DFT results

With r2SCAN+rVV10, we obtain for NH₄CuF₃ (Fdd2, #43) a volume of 8.6 Å³/atom.
Calculations on Ho₂Cu₂O₅ (Pna2₁, #33) with DFT-r2SCAN (remark: 4f moments left out) yield a largest local moment of 0.64 μ_B, a saturation magnetization of 0.00 T and a min(E_non-FM) − EFM of -1 meV per magnetic atom.
Calculations on SrCo₂GeO₆ (P6₃/m, #176) with r2SCAN+U yield a formation energy of -1.93 eV/atom.
With r2SCAN+rVV10, we obtain for MnFeXeF₈ (P2/m, #10) a bulk modulus B of 20 GPa.
Calculations on NiB2O4 (C2/c) with r2SCAN+U yield a magnetic moment per atom of 0.00 μB per atom.
With r2SCAN with spin-orbit coupling, we obtain for Th₃Ni₃Bi₄ (I-43d, #220) a valence-band-edge spin splitting calculated with r²SCAN of 22 meV, a r2SCAN spin splitting at the conduction band minimum of 5 meV and a ΔE_valley (VBM, r2SCAN) of 22 meV.
Calculations on Au₂Si₃Bi (P6₃/mmc, #194) with DFT-r2SCAN yield a formation energy of 0.28 eV/atom.
Calculations on BiInNbTe₅ (P3, #143) with r2SCAN+rVV10 yield a formation energy of -0.37 eV/atom.
Calculations on WRe2Os2C2 (P63/mmc) with DFT-r2SCAN yield a formation energy of -0.06 eV/atom.
Calculations on NaSbF6 (R-3) with DFT-r2SCAN yield a magnetic moment per atom of 0.00 μB per atom.
With DFT-r2SCAN, we obtain for CrRuAl₃ (P3m1, #156) a magnetic moment per atom of 0.00 μB per atom.
With DFT-HSE06, we obtain for Sr5Bi6NiO12Br6 (Amm2) a calculated VBM–CBM gap of 3.35 eV.
With DFT-r2SCAN, we obtain for CsK2LiGe2Si2 (Pnma) a crystallographic density Dx of 2.81 g/cm^3, an energy relative to competing phases of 9 meV atom⁻¹ and a cohesion energy of 2.88 eV/atom.
With DFT-r2SCAN, we obtain for Fe₆Zn (C2/m, #12) a magnetic moment per atom of 2.21 μB per atom.
With AFQMC on the volume (with the RPA's size correction), we obtain for YAl(BO₃)₂ (R-3, #148) an AFQMC atomic volume of 9.75 Å³/atom, a volume correction ΔV/V from AFQMC of 0.1 % and an AFQMC bulk modulus of 176 GPa.
Calculations on ZnS (Pa-3) with DFT-r2SCAN yield a volume of 18.1 Å³/atom. Experimentally, ZnS (16-layer polytype, P63mc) has a volume of 19.78 Å³/atom (diffraction).
Calculations on CdO (F-43m, #216) with r2SCAN+rVV10 yield a volume of 16.1 Å³/atom. In experiments on CdO (Fm-3m), the volume is 12.94 Å³/atom (diffraction).
With r2SCAN+rVV10, we obtain for Pd₂Cu₁₂Bi₃ (C2, #5) (NM calculation) a formation energy of 0.02 eV/atom.
With r2SCAN+rVV10, we obtain for BiCrBPTe₆ (Pca2₁, #29) a largest local moment of 2.84 μ_B, a saturation magnetization of 0.00 T, a Fermi-level spin polarization magnitude of 0.00 % and a min(E_non-FM) − EFM of -240 meV per magnetic atom.
Calculations on BiMg₂Se₃F (P-1, #2) with PET-MAD, harmonic, on a structure that the potential relaxed and DFT didn't yield a wavenumber of the lowest-lying q = 0 optical phonon computed with an ML potential (negative for an unstable mode) of 11 cm-1, a MLIP highest zone-center phonon frequency without the non-analytical correction of 539 cm-1, a minimum phonon frequency over cell-doubling q-points with a machine-learned interatomic potential (negative values denote imaginary frequencies) of -62 cm-1, a MLIP minimum phonon frequency ω_min (negative if imaginary, otherwise 0) of -62 cm-1 and an upper limit of the phonon spectrum predicted by an ML potential of 539 cm-1.
With r2SCAN+rVV10, we obtain for Cu₃PdSbSe₅ (P2₁2₁2₁, #19) (NM calculation) a volume of 21.4 Å³/atom.
Calculations on CuAuSe (Pbcm, #57) with r2SCAN+rVV10 yield a crystallographic density Dx of 9.51 g/cm^3, an energy relative to competing phases of 27 meV atom⁻¹ and a cohesion energy of 3.65 eV/atom.
Calculations on MnPtO3 (R3c) with r2SCAN+U yield a largest local moment of 4.07 μ_B, a saturation magnetization of 0.00 T and a min(E_non-FM) − EFM of -30 meV per magnetic atom.
With DFT-r2SCAN, we obtain for Cs2NbVS5 (Cm) a G-modulus of 14 GPa and a Young's modulus of elasticity of 35 GPa.